{"formula": "Ga2Rh", "sg": "P4/mmm, no. 123", "xc": "PBEsol", "formation enthalpy [eV per atom]": -0.49}
{"formula": "CuPtPTe2", "sg": "Cmc2_1, no. 36", "xc": "MACE-MPA-0 (machine-learned potential)", "average volume per atom [Å^3/atom]": 22.0}
{"formula": "Cd4PbSe5", "sg": "R3m, no. 160", "xc": "TPSS", "remark": "doubtful: it includes the strain energy of another functional's geometry", "formation enthalpy [eV per atom]": -0.54}
{"formula": "Fe3Co2Al3", "sg": "R3m", "case": "at 6 GPa", "xc": "BEEF-vdW", "electronic density of states near the Fermi level (within about 0.2 eV) [states/eV per atom]": 0.625, "spin polarization near EF [%]": 28.52, "largest single-site spin moment (m_max) [μB]": 2.406}
{"formula": "C5H3IN2O2", "sg": "P1, no. 1", "case": "at 4 GPa", "xc": "r2SCAN+D3(BJ)-ATM+SOC", "directional harmonic mean hole mass ⟨1/mh*⟩⁻¹ [m₀]": 1.102}
{"formula": "paramelaconite (Cu4O3)", "xc": "MACE-MPA-0 (machine-learned potential)", "average volume per atom [Å^3/atom]": 12.3, "experimental value": "volume = 12.09 Å³/atom (diffraction)"}
{"formula": "ScLaOTe2", "sg": "P4/nmm, no. 129", "xc": "MACE-MPA-0 (machine-learned potential)", "remark": "without LO-TO splitting", "ω_max(Γ) [cm^-1]": 442}
{"formula": "Al6Se5S", "sg": "P3m1, no. 156", "xc": "PET-OMAD-S+D3(BJ) (machine-learned potential)", "remark": "without LO-TO splitting", "ω_max(Γ) [cm^-1]": 467}
{"formula": "Cr3Cu2SbSe8", "sg": "R-3m, no. 166", "case": "spins 120° order", "xc": "HSE06", "largest single-site spin moment (m_max) [μB]": 3.012}
{"formula": "Cd4GeTe5", "sg": "R-3m, no. 166", "case": "on the lattice of Cd4SnTe5", "xc": "r²SCAN", "mean NN distance [Å]": 3.038, "average nearest-neighbor distance at the 6-coordinate Ge site [Å]": 3.026}
{"formula": "InKCs2Cl4", "sg": "Cm, no. 8", "xc": "r²SCAN", "ρ [g/cm^3]": 3.067, "mean NN distance [Å]": 3.061, "unit-cell edge length a [Å]": 9.429, "cell parameter along the b axis [Å]": 9.667, "cell parameter along the c axis [Å]": 6.689, "lattice parameter β (conventional cell) [deg]": 94.33}
{"formula": "Ni2PtFeCr2", "sg": "P4mm, no. 99", "xc": "LDA", "net magnetization [μB/atom]": 0.51}
{"formula": "Y2BaN2", "sg": "I4/mmm, no. 139", "case": "on the lattice of BaY2O2", "xc": "v2-sregTM", "computed band-gap energy [eV]": 0.00}
{"formula": "CmPt2", "sg": "Fd-3m, no. 227", "case": "at 6 GPa", "xc": "r²SCAN", "remark": "without LO-TO splitting", "ω_max(Γ) [cm^-1]": 236}
{"formula": "C7Br9N", "sg": "Fdd2", "xc": "r2SCAN+D3(BJ)", "ρ [g/cm^3]": 3.396, "mean NN distance [Å]": 1.683, "unit-cell edge length a [Å]": 17.37, "cell parameter along the b axis [Å]": 19.15, "cell parameter along the c axis [Å]": 9.612, "average distance from the Br site to its first coordination shell [Å]": 1.931}
{"formula": "RuIr3O8", "sg": "Immm, no. 71", "xc": "PET-MAD-S 1.6 (machine-learned potential)", "average volume per atom [Å^3/atom]": 10.6}
{"formula": "1T-TiS2", "xc": "GFN1-xTB (tight binding)", "remark": "doubtful: it relaxed to a cell whose proportions differ from the given one's by over 8%", "C13 [GPa]": 22.33, "C33 [GPa]": 72.49, "C44 [GPa]": 1.92, "Hill-averaged Poisson ratio": 0.361}
{"formula": "AlAgSe2O8", "sg": "C2/m, no. 12", "case": "at 4 GPa", "xc": "HSE06", "maximum first-shell bond length around silver [Å]": 2.493, "volume strain εV [%]": -10.90}
{"formula": "ScGeNO2", "sg": "I2_12_12_1, no. 24", "xc": "MACE-MPA-0 (machine-learned potential)", "lowest optical phonon frequency at Γ (imaginary shown as negative) [cm^-1]": -113.9}
{"formula": "GaNiZr4N2", "sg": "P-6m2, no. 187", "case": "-0.75% biaxial strain in the (0001) plane", "xc": "r²SCAN", "lattice strain perpendicular to the (0001) planes [%]": 0.787}
{"formula": "RhNiKCl6", "sg": "P-31m, no. 162", "xc": "r²SCAN", "remark": "doubtful: it includes the strain energy of another functional's geometry", "formation enthalpy [eV per atom]": -1.14}
{"formula": "Na2CuBi3ZrS8", "sg": "C2/m", "xc": "r²SCAN", "directional harmonic mean hole mass ⟨1/mh*⟩⁻¹ [m₀]": 0.441}
{"formula": "TiZrO4", "sg": "I4_1md, no. 109", "case": "at 9 GPa", "xc": "rigid-ion Morse (force field)", "average volume per atom [Å^3/atom]": 11.3}
{"formula": "UPO", "sg": "P4/nmm, no. 129", "xc": "PBEsol", "C44 [GPa]": 111.8, "Hill-averaged Poisson ratio": 0.274, "polycrystalline longitudinal sound velocity [km s⁻¹]": 5.059, "polycrystalline transverse sound velocity [km s⁻¹]": 2.824, "Debye temperature from elastic wave velocities [K]": 387.0}